Computed values

- Zn3SSe2 in Cmc21, (100) surface, 17.6 Å film: GGA-PBEsol conduction band minimum below the vacuum level 3.90 eV
- ordered Mg0.2Zn0.8O in Imm2, No. 44: GGA-PBEsol electron effective mass m* 0.19 m₀
- cinnabar-type mercury selenide: GGA-PBEsol V/N 25.4 Å³/atom; vs lab value: HgSe (F-43m): volume 28.15 Å³/atom (diffraction)
- LiCo3Fe3Ge4 in R3m, No. 160: WC (remark: doubtful: it includes the strain energy of another functional's geometry) formation energy -0.19 eV per atom